DFT results

| formula | space group | system | functional | remark | bulk modulus [GPa] | experiment |
|---|---|---|---|---|---|---|
| TlCuSe | P63/mmc | - | PET-MAD-S 1.6 (machine-learned potential) | - | 46 | - |
| TiWAl₆ intermetallic | C2/m, monoclinic | - | PET-OMat-S (machine-learned potential) | - | 123 | - |
| MgBi₂N (magnesium bismuth nitride) | P6₃/mmc, hexagonal | - | SevenNet-0 (machine-learned potential) | - | 58 | - |
| NbGe | Immm | - | DFT-PBEsol | - | 158 | - |
| Cs₄HClBr₂ | P2/m, monoclinic | - | vdW-DF-C09 | - | 13 | - |
| AgTaO3 | Pm-3m | on the lattice of KTaO3 | DFT-PBEsol | - | 197 | - |
| KHF₂ | C2/m, monoclinic | on the lattice of TlHF2 | SevenNet-0 (machine-learned potential) | - | 10 | unstrained KHF2 (I4/mcm): bulk modulus 25.1 GPa (powder) |
| NbMnNiAl intermetallic | F4̄3m, cubic | - | DFT-HSE06 | doubtful: a missing or small moment may come from starting with too little spin, or none | 201 | - |
| B2 ScAg | Pm3̄m, cubic | - | DFT-r2SCAN | - | 89 | - |
| Ti₄Pd₄Cu₄Ga₂AlIn | I4̄2m, tetragonal | - | PET-OMAD-S (machine-learned potential) | - | 144 | - |
| Li₂MgY₃S₆ (lithium magnesium yttrium sulfide) | C2/m, monoclinic | - | DFT-r2SCAN | - | 64 | - |
| WTe3 | Cmcm | - | rVV10 | - | 44 | - |
| SrPb₃Po₄ | Pm3̄m, cubic | - | vdW-DF-C09 | - | 40 | - |
| Li₂RuO₃ (lithium ruthenium oxide) | Immm, orthorhombic | - | MACE-MPA-0 (machine-learned potential) | - | 115 | - |
| NiPbCl₆ (nickel lead chloride) | R3̄, rhombohedral | - | DFT-PBEsol | - | 29 | - |
| CuNbMo₁₄ intermetallic | Cmmm, orthorhombic | - | MACE-MPA-0 (machine-learned potential) | - | 281 | - |
| InOBr | Pmmn, orthorhombic | on the lattice of TlOBr | r2SCAN+D3(BJ) | - | 19 | - |
| antiperovskite Sr₃SnO | - | - | PET-OMat-S (machine-learned potential) | - | 43 | - |
| La₂PdNiPb₂ intermetallic | P6̄m2, hexagonal | - | DFT-PBEsol | - | 73 | - |
| Sc₃CoAg₂ intermetallic | P4/mmm, tetragonal | - | MACE-MPA-0 (machine-learned potential) | - | 81 | - |
| MgZn3Te4 | P-43m | - | DFT-HSE06 | - | 45 | - |
| CaLaIn4 | F-43m | - | DFT-HSE06 | - | 50 | - |
| TiPt₂Al₅ intermetallic | P2/m, monoclinic | - | EAM (force field) | - | 141 | - |
| MnPtCoAl | F-43m | - | DFT-r2SCAN | - | 186 | - |